Simulation summary

FePt [Pm-3m] was studied in revPBE (remark: not the ground state), where its net spin moment equals 1.71 Bohr magnetons per atom. In experiments on FePt (P4/mmm), the saturation moment per atom is 1.7 μB (magnetization).
Within DFT-PBE, rhombohedral VPbN$_{2}$ [#166] (remark: doubtful) is found to have a mean density of states in a window of roughly ±0.2 eV centred on E$_{F}$ of 0.313 states/eV per atom.
Within PBEsol+D4, trigonal Se [#152] is found to have a G$_{H}$ of 25.87 GPa, an isotropic Young's modulus in the Voigt–Reuss–Hill (VRH) scheme of 63.44 GPa, a single-crystal elastic constant C11 of 52.61 GPa, a single-crystal elastic constant C12 of 13.71 GPa and a single-crystal elastic constant C13 of 36.66 GPa. In experiments on it, the shear modulus is 6.46 GPa (gray), the Young's modulus is 23.4 GPa (trigonal, isotropic value calculated from elastic data), the C11 is 18.7 GPa (hexagonal, single crystal, 300 K), the C12 is 7.1 GPa (hexagonal, single crystal, 300 K) and the C13 is 20.2 GPa (single crystal).
Within r2SCAN+rVV10, WSSe [R3m] (remark: doubtful: it includes the strain energy of another functional's geometry) is found to have an E$_{form}$ of -0.77 eV atom⁻¹.
tetragonal MnPtSb [#119] was studied in MACE-MPA-0 (machine-learned potential) (remark: not the ground state; doubtful), where its G$_{H}$ equals 35.67 GPa, its isotropic Young's modulus in the Voigt–Reuss–Hill (VRH) scheme equals 96.77 GPa, its maximum phonon frequency at Γ (simulation cell) equals 190.2 cm⁻¹, its isotropic Poisson ratio (VRH) equals 0.356, its polycrystalline longitudinal elastic wave velocity v$_{l}$ equals 3.977 km s⁻¹ and its shear sound speed (polycrystalline) equals 1.879 km s⁻¹.
Within HSE06@PBE, ilmenite SnCdO$_{3}$ (+4.5% biaxial strain in the (11-20) plane) is found to have a calculated VBM–CBM gap of 2.33 eV. Experimentally, unstrained SnCdO3 (ilmenite, R-3) has a band gap of 3.07 eV.
Within DFT (LDA), trigonal ordered MoS$_{1.5}$Se$_{0.5}$ [#164] (+2% biaxial strain in the (0001) plane) is found to have a volume of 18.2 Å³ per atom.
B2 PtTi was studied in DFT-r2SCAN, where its volume equals 15.8 Å³ per atom. In the lab, PtTi (Pm-3m) shows a volume of 16.26 Å³/atom (diffraction).